First-principles data

SrCu2O2 (I41/amd), +0.5% biaxial strain in the (110) plane by DFT-HSE06 → a-axis length 5.495 Å, unit-cell edge length c 9.883 Å, crystallographic density Dx 5.490 g/cm³, ⟨dNN⟩ 1.973 Å, minimum first-shell coordination distance d_min of Sr 2.470 Å, largest Sr–ligand distance in the first coordination shell 2.748 Å; vs experimental value: unstrained SrCu2O2 (I41/amd): a = 5.48 Å (single crystal, X-ray diffraction), density = 5.54 g/cm³ (single crystal, X-ray density, X-ray diffraction)
monoclinic C₂N₂O₆S₂ (C2/c) by r2SCAN+D3(BJ) → a-axis length 6.762 Å, crystallographic density Dx 2.295 g/cm³, ⟨dNN⟩ 1.351 Å, conventional unit-cell parameter β 96.07 degrees, minimum first-shell coordination distance d_min of N 1.280 Å, largest N–ligand distance in the first coordination shell 1.280 Å
alpha-CF₄, (001)-plane biaxial strain: +1.5% by HSE06+D3 → a-axis length 8.646 Å, lattice parameter b 4.368 Å, unit-cell edge length c 8.387 Å, crystallographic density Dx 2.136 g/cm³, ⟨dNN⟩ 1.326 Å, minimum first-shell coordination distance d_min of C 1.325 Å; vs experimental value: CF4 (C2/c): a = 8.435, b = 4.32, c = 8.48 Å (diffraction, on the paper's own axes)
monoclinic Nb₃MoAs₆ (Cm), external pressure of 6 GPa by DFT-r2SCAN → a-axis length 13.38 Å, lattice parameter b 3.279 Å, unit-cell edge length c 9.772 Å, crystallographic density Dx 7.694 g/cm³, ⟨dNN⟩ 2.532 Å, minimum first-shell coordination distance d_min of Nb 2.534 Å
cubic HfMnCoRh (F-43m) by DFT-r2SCAN → a-axis length 6.194 Å, crystallographic density Dx 11.05 g/cm³, ⟨dNN⟩ 2.682 Å, minimum first-shell coordination distance d_min of Hf 2.682 Å, largest Hf–ligand distance in the first coordination shell 2.682 Å
trigonal InGaNSb (P3m1) by DFT-r2SCAN → a-axis length 3.431 Å, unit-cell edge length c 16.30 Å, crystallographic density Dx 6.402 g/cm³, ⟨dNN⟩ 2.360 Å, minimum first-shell coordination distance d_min of Ga 1.891 Å, largest Ga–ligand distance in the first coordination shell 2.077 Å
triclinic C₁₄H₁₀N₄O₄ (P-1) by r2SCAN+D3(BJ) → a-axis length 3.629 Å, lattice parameter b 7.535 Å, unit-cell edge length c 12.23 Å, crystallographic density Dx 1.530 g/cm³, ⟨dNN⟩ 1.139 Å, minimum first-shell coordination distance d_min of C 1.080 Å; vs experimental value: a = 3.684, b = 7.582, c = 12.451 Å (single crystal, 298 K, single-crystal X-ray diffraction, on the paper's own axes)
tetragonal MnNiZn₆ (I4/mmm), external pressure of 6 GPa by DFT-r2SCAN → a-axis length 5.292 Å, unit-cell edge length c 7.204 Å, crystallographic density Dx 8.327 g/cm³, ⟨dNN⟩ 2.597 Å, minimum first-shell coordination distance d_min of Zn 2.597 Å, largest Zn–ligand distance in the first coordination shell 2.646 Å
Hf3Zr3PtSb2 (P-62m), -1% biaxial strain in the (0001) plane by DFT-r2SCAN → a-axis length 7.713 Å, unit-cell edge length c 3.733 Å, crystallographic density Dx 10.77 g/cm³, ⟨dNN⟩ 2.843 Å, minimum first-shell coordination distance d_min of Hf 2.674 Å, largest Hf–ligand distance in the first coordination shell 2.674 Å
cubic MoF₃ (Pm-3m) by DFT-r2SCAN → a-axis length 4.108 Å, crystallographic density Dx 3.665 g/cm³, ⟨dNN⟩ 2.054 Å; vs experimental value: a = 3.898 Å (diffraction); MoF3 (hexagonal, R-3c): density = 4.64 g/cm³ (298 K)
monoclinic C₆I₂N₄Te₂ (P2₁/c), external pressure of 6 GPa by r2SCAN+D3(BJ) → a-axis length 3.495 Å, lattice parameter b 7.323 Å, unit-cell edge length c 16.20 Å, crystallographic density Dx 5.277 g/cm³, ⟨dNN⟩ 1.531 Å, mean bond length between the Te site and its 2 nearest neighbours 2.007 Å
monoclinic HfTi₂PdNi₃P₄ (Pm), (001)-plane biaxial strain: +1% by DFT-r2SCAN → a-axis length 6.214 Å, lattice parameter b 3.659 Å, unit-cell edge length c 6.935 Å, crystallographic density Dx 7.168 g/cm³, ⟨dNN⟩ 2.346 Å, minimum first-shell coordination distance d_min of Pd 2.390 Å
orthorhombic Pt₅Zn₃ (Cmmm), uniaxially strained by -2% along [001] by DFT-r2SCAN → a-axis length 7.453 Å, lattice parameter b 8.003 Å, unit-cell edge length c 3.893 Å, crystallographic density Dx 16.76 g/cm³, ⟨dNN⟩ 2.655 Å, minimum first-shell coordination distance d_min of Pt 2.583 Å
BaSiO3 (P212121), -1.2% biaxial strain in the (001) plane by DFT-r2SCAN → a-axis length 4.532 Å, lattice parameter b 5.550 Å, unit-cell edge length c 12.61 Å, crystallographic density Dx 4.468 g/cm³, ⟨dNN⟩ 1.820 Å, minimum first-shell coordination distance d_min of Ba 2.633 Å; vs experimental value: BaSiO3 (P212121): a = 4.58, b = 5.611, c = 12.431 Å (XRD, on the paper's own axes); unstrained BaSiO3 (P212121): density = 4.44 g/cm³
AlBiO3 (C2/m) by DFT-r2SCAN → a-axis length 9.663 Å, lattice parameter b 3.869 Å, unit-cell edge length c 6.582 Å, crystallographic density Dx 7.766 g/cm³, ⟨dNN⟩ 1.938 Å, conventional unit-cell parameter β 99.21 degrees; vs experimental value: AlBiO3 (perovskite, R3c): density = 8.201 g/cm³ (from unit-cell volume)
orthorhombic NbW₂CN₂ (Amm2), uniaxially strained by -1% along [100] by DFT-r2SCAN → a-axis length 2.818 Å, lattice parameter b 2.923 Å, unit-cell edge length c 15.19 Å, crystallographic density Dx 13.28 g/cm³, ⟨dNN⟩ 2.189 Å, minimum first-shell coordination distance d_min of N 2.190 Å
hexagonal Mo₃InO₉ (P6mm), uniaxially strained by +3.6% along [0001] by DFT-r2SCAN → a-axis length 7.248 Å, unit-cell edge length c 4.196 Å, crystallographic density Dx 4.755 g/cm³, ⟨dNN⟩ 1.883 Å, minimum first-shell coordination distance d_min of Mo 1.704 Å, largest Mo–ligand distance in the first coordination shell 1.924 Å
tetragonal CuGaSnSe₄ (I-4) by DFT-HSE06 → a-axis length 5.658 Å, unit-cell edge length c 11.12 Å, crystallographic density Dx 5.298 g/cm³, ⟨dNN⟩ 2.449 Å; vs experimental value: CuGaSnSe4 (tetragonal): density = 5.49 g/cm³ (directly measured)
orthorhombic Cu₂ZnSiS₄ (Pmn2₁), uniaxially strained by +1.5% along [001] by DFT-HSE06 → a-axis length 7.319 Å, lattice parameter b 6.445 Å, unit-cell edge length c 6.244 Å, crystallographic density Dx 3.933 g/cm³, ⟨dNN⟩ 2.208 Å, minimum first-shell coordination distance d_min of Zn 2.336 Å; vs experimental value: Cu2ZnSiS4 (Pmn21): a = 7.437, b = 6.4, c = 6.139 Å (single crystal, 296 K, single-crystal X-ray diffraction, on the paper's own axes); unstrained Cu2ZnSiS4 (orthorhombic wurtz-stannite, Pmn21): density = 3.97 g/cm³ (calculated from X-ray cell)
rhombohedral GeSbTe₃ (R3m) by r2SCAN+rVV10 → a-axis length 4.097 Å, unit-cell edge length c 31.29 Å, crystallographic density Dx 6.322 g/cm³, ⟨dNN⟩ 2.927 Å, minimum first-shell coordination distance d_min of Ge 2.797 Å, largest Ge–ligand distance in the first coordination shell 3.121 Å
RuPt4NiSi4 (Amm2), -0.5% uniaxial strain along [100] by DFT-r2SCAN → a-axis length 7.309 Å, lattice parameter b 3.197 Å, unit-cell edge length c 12.20 Å, crystallographic density Dx 12.26 g/cm³, ⟨dNN⟩ 2.437 Å, minimum first-shell coordination distance d_min of Ru 2.398 Å
orthorhombic B₃P₂As (Pmm2) by DFT-PBEsol → a-axis length 3.256 Å, lattice parameter b 9.769 Å, unit-cell edge length c 4.607 Å, crystallographic density Dx 3.837 g/cm³, ⟨dNN⟩ 1.974 Å, minimum first-shell coordination distance d_min of B 1.948 Å
orthorhombic FeGaIn (Pmmm), spin-restricted by DFT-PBEsol → a-axis length 2.794 Å, lattice parameter b 4.016 Å, unit-cell edge length c 4.455 Å, crystallographic density Dx 7.984 g/cm³, ⟨dNN⟩ 2.507 Å
trigonal TaNbC₂ (P-3m1), external pressure of 12 GPa by DFT-r2SCAN → a-axis length 3.640 Å, unit-cell edge length c 8.758 Å, crystallographic density Dx 9.841 g/cm³, ⟨dNN⟩ 2.102 Å, minimum first-shell coordination distance d_min of C 2.102 Å, largest C–ligand distance in the first coordination shell 2.203 Å
tetragonal Sr₂Pd₃CuBi₄ (P-4m2) by DFT-r2SCAN → a-axis length 4.781 Å, unit-cell edge length c 11.11 Å, crystallographic density Dx 9.114 g/cm³, ⟨dNN⟩ 2.906 Å, minimum first-shell coordination distance d_min of Pd 2.713 Å, largest Pd–ligand distance in the first coordination shell 2.800 Å
trigonal VSnPtS₆ (P3m1) by r2SCAN+rVV10 → a-axis length 3.520 Å, unit-cell edge length c 16.69 Å, crystallographic density Dx 5.164 g/cm³, ⟨dNN⟩ 2.445 Å
monoclinic PdSnTeSe₃ (P2₁) by DFT-r2SCAN → a-axis length 6.579 Å, lattice parameter b 6.156 Å, unit-cell edge length c 7.919 Å, crystallographic density Dx 6.108 g/cm³, ⟨dNN⟩ 2.547 Å, conventional unit-cell parameter β 91.07 degrees
tetragonal Pd₂Co₃Pt₂Ni (I-4m2) by DFT-r2SCAN → a-axis length 3.807 Å, unit-cell edge length c 14.61 Å, crystallographic density Dx 13.16 g/cm³, ⟨dNN⟩ 2.633 Å, minimum first-shell coordination distance d_min of Ni 2.630 Å, largest Ni–ligand distance in the first coordination shell 2.692 Å
ScPdGa (P-62m) by DFT-r2SCAN → a-axis length 7.368 Å, unit-cell edge length c 3.282 Å, crystallographic density Dx 7.138 g/cm³, ⟨dNN⟩ 2.698 Å
Mn3IrRhSe8 (Cm), at 4 GPa by DFT-PBEsol (remark: not the ground state) → a-axis length 11.57 Å, lattice parameter b 6.994 Å, unit-cell edge length c 5.751 Å, crystallographic density Dx 8.015 g/cm³, ⟨dNN⟩ 2.412 Å
trigonal NaBaVF₆ (P312), (0001)-plane biaxial strain: +1% by DFT-HSE06 → a-axis length 5.695 Å, unit-cell edge length c 5.354 Å, crystallographic density Dx 3.592 g/cm³, ⟨dNN⟩ 2.065 Å, minimum first-shell coordination distance d_min of F 1.952 Å, largest F–ligand distance in the first coordination shell 1.952 Å
tetragonal LuScSi (I4/mmm), (001)-plane biaxial strain: -1% by DFT-r2SCAN → a-axis length 4.118 Å, unit-cell edge length c 15.14 Å, crystallographic density Dx 6.414 g/cm³, ⟨dNN⟩ 2.874 Å, minimum first-shell coordination distance d_min of Sc 2.863 Å, largest Sc–ligand distance in the first coordination shell 2.912 Å